DFT results

1. TiP4 in C2/m: vdW-DF3-opt1 volume 16.8 Å³ per atom
2. EuLa2Ga3 in P4/mmm: PBEsol density of states within about 0.2 eV of the Fermi level 1.218 states/eV per atom, spin polarisation near the Fermi level 28.61 %, shear modulus (Hill average) 26.42 GPa, Young's modulus (Hill average) 67.86 GPa, elastic constant C11 71.31 GPa, elastic constant C12 40.25 GPa
3. orthorhombic BaIr2B2 in Fddd, no. 70: rMS-RPBEl volume 16.1 Å³ per atom
4. trigonal MgYAlPb2 in P3m1, no. 156: LDA lowest optical phonon at the zone centre (negative if imaginary) 61.01 cm⁻¹
5. ThSi2-type YSi2 in I41/amd: HISS volume 18.9 Å³ per atom [experimental value: YSi2 (P6/mmm): volume 17.71 Å³/atom (diffraction)]
6. tetragonal ordered Zr0.5Ti0.5ZnCuIn in P-4m2, no. 115: HSE06 computed band gap 0.00 eV
7. rhombohedral Al5P2As2Bi in R3m, no. 160, -1% (0001) biaxial strain: optB88-vdW density of states within about 0.2 eV of the Fermi level 0.086 states/eV per atom, energy relative to the unstrained cell 2.118 meV/atom, mean in-plane stress, positive in tension -1.400 GPa
8. tetragonal Mg2AuAg in P4/mmm, no. 123: r2SCAN density of states within about 0.2 eV of the Fermi level 0.267 states/eV per atom, mean Fermi velocity 12.42 10⁵ m/s, Drude plasma energy (mean over directions) 8.335 eV, Drude plasma energy (along c) 8.309 eV, resistivity times mean free path, ρλ (mean over directions) 9.548 10⁻¹⁶ Ω m², resistivity times mean free path, ρλ (in the basal plane) 9.624 10⁻¹⁶ Ω m²